* cubic O₁₂Si₃Sr₃Tb₂ (Ia3̄d, cubic): r2SCAN meta-GGA density 5.33 g/cm³, energy above competing phases 24 meV/atom
* cubic SmZn (Pm3̄m, cubic): DFT (PBE) volume 24.1 Å³/atom; vs experiment: volume 23.76 Å³/atom (diffraction)
* monoclinic B₃LaO₆ (P2₁, monoclinic): HSE06 hybrid DFT volume 8.8 Å³/atom; vs experiment: B3LaO6 (C2/c): volume 10.53 Å³/atom (diffraction)
* tetragonal NiPtSi (P4/nmm, tetragonal): r2SCAN meta-GGA volume 12.6 Å³/atom
* alpha-AlO₄P: DFT (PBE) volume 13.8 Å³/atom; vs experiment: volume 12.86 Å³/atom (diffraction)
* Ge2SbAsTe5 (P3m1): r2SCAN+D4 calculated band gap of a free layer 0.44 eV
* orthorhombic BrInO (Pmmn, orthorhombic): HSE06 hybrid DFT calculated band gap 3.19 eV
* AgBiSe2 (P63mc): r2SCAN+rVV10 shear modulus 15 GPa, Young's modulus 41 GPa